Simulation summary

According to PET-OMat-S (machine-learned potential), Nb2TaC2 (space group C2/c, No. 15) has an atomic volume of 13.3 Å^3/atom. According to hybrid DFT (HSE06), Re3Ir (space group Pm-3m, No. 221) has a calculated energy gap of 0.00 eV. At the DFT (PBEsol) level, La2Co2Pb (space group R-3m) shows an atomic volume of 28.6 Å^3/atom. According to DFT (r2SCAN), chalcopyrite magnesium silicon arsenide (space group I-42d, No. 122) (biaxially strained by -3% in the (100) plane) has a strong-absorption onset (α = 10 μm⁻¹) of 2.633 eV, a reflectance (589 nm) of 30.75 %, a n at 589 nm of 3.490, an extinction coefficient k at 589 nm of 0.008, a n at 193 nm of 1.644 and an extinction coefficient k at 193 nm of 2.482. Experimentally, unstrained CsYHgSe3 (Cmcm) has a volume of 30.65 Å³/atom (153 K, diffraction). According to DFT (r2SCAN), CsYHgSe3 (space group Cmcm, No. 63) ([010] axis strained uniaxially by +1.5%) has an atomic volume of 32.3 Å^3/atom. According to v2-sregTM, Co5Si3 (space group Cmmm, No. 65) (in the Co5Ge3 lattice) has a N(E) within ~0.2 eV of EF of 0.487 states/eV per atom, a spin polarization near the Fermi level of 12.23 % and a largest local spin magnetic moment μ_spin of 0.781 Bohr magnetons. According to DFT (r2SCAN), Nb2CoIrNi8 (space group P-4m2, No. 115) ([100] axis strained uniaxially by +1.6%) has a magnetic moment per atom of 0.35 μ_B/atom. According to r²SCAN+D3(BJ), Al2Se3S2 (space group Cm) has an effective mass of electrons of 0.65 m_e. According to hybrid DFT (HSE06), HgBiP (space group R3m, No. 160) (remark: doubtful: it relaxed to a cell whose proportions differ from the given one's by over 8%) has a formation enthalpy of 0.14 eV/atom. At the PBEsol+DMFT level, CaCu2O3 (space group Pmmn, No. 59) ([100] axis strained uniaxially by +1.5%) shows a largest local d moment surviving at long times in the paramagnet of 0.823 Bohr magnetons and a largest equal-time local magnetic moment of any d shell of 0.930 Bohr magnetons. According to DFT (r2SCAN), kesterite Ag2ZnSiS4 (biaxially strained by -1.5% in the (001) plane) has an atomic volume of 20.6 Å^3/atom. At the optB88-vdW level, kesterite CZGeS shows a single-crystal elastic constant C13 of 63.21 GPa, a single-crystal elastic constant C33 of 101.0 GPa, a single-crystal elastic constant C44 of 43.44 GPa, an isotropic Poisson ratio (VRH) of 0.318, a longitudinal sound velocity vl (polycrystalline) of 5.277 km s⁻¹ and a vt (polycrystal) of 2.724 km s⁻¹.